DFT results

molybdenum oxydichloride (MoOCl2) (C2/m, #12) / r²SCAN0 / spin moment of Mo: 1.01 μB
antigorite (Mg48Si34O85(OH)62) / r²SCANh / energy of formation: -2.48 eV/atom; vs measured: formation enthalpy -71425 kJ/mol (antigorite, 298.15 K)
mercury(II) chloride (HgCl2) (Pnma, #62) / LDA / lattice constant a: 12.305 Å / lattice constant b: 5.724 Å / lattice constant c: 4.161 Å; vs measured: a = 12.735, b = 5.963, c = 4.325 Å (diffraction, on the paper's own axes)
Nb3Au (Pm-3n) / vdW-DF-cx / net moment: 0.00 μB/atom